r2SCAN run on Cu1 In2 (space group C2/c, #15) finished: calculated energy band gap = 0.0 eV
HSE06 run on CsLi2Sb (space group Fm-3m) (remark: doubtful: the cell is unstable against strain in DFT) finished: elastic stiffness constant C11 = 60.14 GPa, elastic stiffness constant C12 = 4.14 GPa, elastic stiffness constant C44 = -16.46 GPa
r2SCAN run on K2BiF6 (space group P-3m1) (remark: doubtful: the average over energy may be far from the value at the Fermi level itself, and can even change the other way) finished: DOS near EF (about ±0.4 eV) = 0.278 states/eV per atom
LDA run on D022 TaAl3 (space group I4/mmm, #139) finished: average volume per atom = 15 Å3/atom; vs experiment: volume 15.75 Å³/atom (293 K, diffraction)
r2SCAN run on Cd2 Mg1 S1 Se1 Te1 (space group Cm, #8), +3% (001) biaxial strain, out-of-plane dimension fixed (remark: without LO-TO splitting) finished: ω_max(Γ) = 296 cm⁻¹
MACE-MPA-0 (machine-learned potential) run on Be1 Os1 Si1 (space group I4mm, #107) finished: average volume per atom = 11 Å3/atom
PBEsol run on Cu1 Ge1 Ti2 (space group P4/mmm, #123), -1% (001) biaxial strain finished: calculated energy band gap = 0.0 eV
PBEsol run on As1 In4 P1 Sb2 (space group Pmm2, #25), +0.5% (001) biaxial strain (remark: without LO-TO splitting) finished: ω_max(Γ) = 277 cm⁻¹
PET-OMat-S (machine-learned potential) run on C4 Hf2 Ta1 W1 (space group Cmmm, #65) (remark: without LO-TO splitting) finished: ω_max(Γ) = 719 cm⁻¹
r2SCAN run on As1 Co1 (space group Pnma, #62) finished: heat of formation = -0.2 eV atom⁻¹; vs experiment: formation enthalpy -13.6 kcal/mol, or -0.295 eV/atom (CoP type, 298 K)
MACE-MPA-0 (machine-learned potential) run on Al2 As3 Ga2 Sb1 (space group Cmm2, #35), +1% uniaxial deformation along [010] finished: energy relative to the unstrained structure = 0.590 meV per atom, σ_uniaxial (tensile > 0) = 0.759 GPa
r2SCAN run on Pt1 Rh2 (space group P-3m1, #164), in the PtPd2 lattice finished: average nearest-neighbor distance = 2.711 Å, mean Rh-site bond distance (CN = 12) = 2.757 Å
DD-PBE0 run on C2 Li1 O2 (space group C2/m, #12) finished: calculated minimum vertical band gap = 5.986 eV
r²SCAN50 run on As2 Be1 Si1 (space group I-42d, #122), in the BeSiP2 lattice finished: calculated minimum vertical band gap = 3.350 eV
PET-MAD-S 1.6 (machine-learned potential) run on moncheite (PtTe2), sheared by +0.75% between the [1-100] and [11-20] axes finished: energy relative to the unstrained structure = 0.161 meV per atom, shear stress component = 0.272 GPa
HSE06 run on Ge1 Li2 Te4 Zn1 (space group I-42m, #121) finished: calculated energy band gap = 1.2 eV
LDA run on Cd1 Mg2 Te6 Zn3 (space group P3m1, #156), +2.4% (0001) biaxial strain finished: average volume per atom = 31 Å3/atom
r2SCAN run on Zr4NiCo (space group I422) finished: lattice constant a = 6.384 Å, lattice constant c = 5.366 Å, mass density = 7.326 g/cm3, average nearest-neighbor distance = 2.714 Å
HSE06+D3(BJ) run on 1T-HfSe2, -3.6% (0001) biaxial strain, out-of-plane dimension fixed finished: calculated minimum vertical band gap = 1.835 eV; vs experiment: unstrained HfSe2 (1T, P-3m1): smallest direct gap 2.02 eV (reflectivity)
HSE06 run on GaB4P4Sb (space group Imm2) finished: average volume per atom = 14 Å3/atom
r2SCAN run on Rb2MgZnSTe2 (space group Cm) finished: average volume per atom = 33 Å3/atom
r²SCAN+rVV10 run on Bi4 Ge1 Te7 (space group P-3m1, #164), -3% (0001) biaxial strain, out-of-plane dimension fixed finished: lowest ω_opt(Γ) (< 0 if imaginary) = 17.34 cm⁻¹
HSE03 run on Hg1 Mg1 Se4 Zn2 (space group P3m1, #156) finished: calculated energy band gap = 1.1 eV
HISS+SOC run on Al2 As1 In2 N3 (space group Cm, #8) finished: average volume per atom = 15 Å3/atom